Computed values

crystal & symmetry & system & method & atomic volume [Å3/atom] & experiment \\
\hline
In3NAsSb & P3m1 & +1.6% biaxial strain in the (0001) plane & r2SCAN & 26.3 & - \\
HfMg2O4 & Imma & - & PET-MAD-S 1.6 (machine-learned potential) & 11.7 & - \\
thortveitite-type magnesium pyroarsenate & C2/m & -1% biaxial strain in the (001) plane & SevenNet-0 (machine-learned potential) & 12.2 & unstrained Mg2As2O7 (C2/m): volume = 11.77 Å³/atom (diffraction) \\
VScSi2 & Pmn2_1 & -2% biaxial strain in the (001) plane & PET-MAD-S 1.6 (machine-learned potential) & 14.8 & - \\
MoTaSe4 & P-6m2 & - & rev-vdW-DF2 & 21.3 & - \\
ordered MgS0.5Se0.5 & P3m1 & at 2 GPa & PBE & 24.0 & - \\
CoMo2 & Fm-3m & at 3 GPa & LDA & 14.7 & - \\
Bi2LaBa3 & Immm & - & PBE & 42.8 & - \\